Computed values

| crystal | space group | system | theory | remark | result | measured |
|---|---|---|---|---|---|---|
| Li5CuS3 | Imm2 | - | HSE06 | - | theoretical minimum vertical gap between the valence and conduction bands 3.52 eV | - |
| LaGaGe | I4_1md | - | the RPA on formation and cohesion (on PBEsol's orbitals) | - | energy of formation from the elements within the RPA -0.81 eV atom⁻¹ | - |
| BeSnF4 | P2/c | - | rev-vdW-DF2 | - | theoretical minimum vertical gap between the valence and conduction bands 4.24 eV | - |
| HoAuIn | P-62m | - | r2SCAN | 4f levels left out | theoretical energy band gap 0.00 eV | - |
| Na3BO3 | Imm2 | - | HSE06 | - | theoretical minimum vertical gap between the valence and conduction bands 5.25 eV | - |
| MnTi3N3 | P4/mmm | - | r2SCAN | - | site magnetic moment (max.) 2.55 μ_B; magnetization 0.00 T; absolute DOS spin polarization at E_F 0.0 %; E(lowest non-FM order) − E(FM) -18 meV per magnetic atom | - |
| LiBeCl3 | C222 | - | r2SCAN0 | - | formation energy -1.83 eV atom⁻¹ | - |
| CuPa2O6 | Immm | - | r2SCAN | - | theoretical energy band gap 1.65 eV | - |
| BaIn | Cmcm | - | r2SCAN | - | net magnetization 0.00 μ_B/atom | - |
| Bi2Se3 | R-3c | - | r2SCAN | - | formation energy -0.37 eV atom⁻¹ | Bi2Se3 (R-3m): formation enthalpy -33.5 kcal/mol (298 K, high-temperature calorimetry) |
| CaLa2Ru2 | P-6m2 | - | PBE | - | V/N 32.8 A^3/atom | - |
| BaAl2O4 | Ama2 | - | r2SCAN | - | formation energy with respect to competing phases -24 meV per atom | - |
| Y2FeCo3 | R-3m | - | r2SCAN | - | V/N 15.7 A^3/atom | - |
| ZnCrF5 | C2/c | - | a study of an altermagnet's splitting in HSE06 (with r2SCAN's k-mesh correction) | from a coarse k-mesh | average altermagnetic spin splitting (HSE06) 0.019 eV | - |
| Tl2SnTe2 | P1 | no spin | r2SCAN+rVV10 | - | ρ 7.82 g/cm^3; crystal binding energy relative to isolated atoms 2.93 eV atom⁻¹ | - |
| NaMnCrF6 | P-42_1m | - | r2SCAN+U | - | formation energy -2.99 eV atom⁻¹ | - |
| La2Co7O2S8 | P-4m2 | - | r2SCAN | - | V/N 18.4 A^3/atom | - |
| NiMn2FeO6 | R3 | transition: Curie | r2SCAN linear response | - | Curie-Weiss temperature from linear response -609 K; energy width of the spin-wave dispersion from a linear-response (LR) calculation 130 meV | - |
| KNi4Al2As2 | P4/mmm | - | r2SCAN | - | B_0 60 GPa | - |
| tetragonal Sr2NiMoO6 | - | - | r2SCAN | - | site magnetic moment (max.) 1.64 μ_B; magnetization 0.00 T; E(lowest non-FM order) − E(FM) -33 meV per magnetic atom | ordered moment 1.88 μB (for Ni, at 20 K, by neutron diffraction, on a powder) |
| beta-SeO2 | - | - | r2SCAN+rVV10 | - | ρ 4.41 g/cm^3; formation energy with respect to competing phases -194 meV per atom; crystal binding energy relative to isolated atoms 3.55 eV atom⁻¹ | SeO2 (selenolite, tetragonal, P42/mbc): density 4.161 g/cm³ (299 K, X-ray diffraction) |
| BaFe2OS2 | Pmmn | transition: Néel | r2SCAN linear response | - | Curie-Weiss temperature from linear response -895 K; energy width of the spin-wave dispersion from a linear-response (LR) calculation 126 meV; spin-wave velocity v_sw from linear-response theory 45.6 km/s | - |
| La3Y2Pb3 | P6_3/mcm | - | r2SCAN | - | V/N 33.1 A^3/atom | - |
| MoTc2Ga2Ge4 | I4/mmm | spin polarization neglected | r2SCAN | - | formation energy -0.20 eV atom⁻¹ | - |
| Tl2CdO2 | R-3m | - | r2SCAN+rVV10 | - | theoretical energy band gap 0.69 eV | - |
| TlCa2LuO5 | Cmc2_1 | spin polarization neglected | r2SCAN | - | ρ 7.16 g/cm^3; crystal binding energy relative to isolated atoms 5.45 eV atom⁻¹ | - |
| chalcopyrite CuBS2 | - | - | an optimally tuned hybrid with spin-orbit coupling | - | theoretical energy band gap 2.92 eV | optical gap 3.61 eV (at an unstated temperature, by diffuse reflectance, on a powder) |
| LiBH4 | P63 | - | r2SCAN | - | ρ 0.74 g/cm^3; formation energy with respect to competing phases 29 meV per atom; crystal binding energy relative to isolated atoms 3.20 eV atom⁻¹ | LiBH4 (orthorhombic, Pnma): density 0.66 g/cm³ |
| Li5TmMg2Ir2 | R-3m | - | PBE | - | ρ 5.85 g/cm^3; formation energy with respect to competing phases 46 meV per atom; total DOS at the Fermi energy 0.39 per eV per atom | - |
| ScP3O9 | P-6c2 | - | r2SCAN0 | - | net magnetization 0.00 μ_B/atom | - |
| Ba2Cr3CoAs4 | C2/m | - | r2SCAN | - | ρ 5.81 g/cm^3; formation energy with respect to competing phases 0 meV per atom; crystal binding energy relative to isolated atoms 3.78 eV atom⁻¹; total DOS at the Fermi energy 0.34 per eV per atom | - |
| CuRe2O8 | P-1 | - | r2SCAN+rVV10 | - | net magnetization 0.09 μ_B/atom | CuRe2O8 (C2/m): saturation moment per atom 0.09091 μB (powder, 2 K, VSM M-H curve to 9 T) |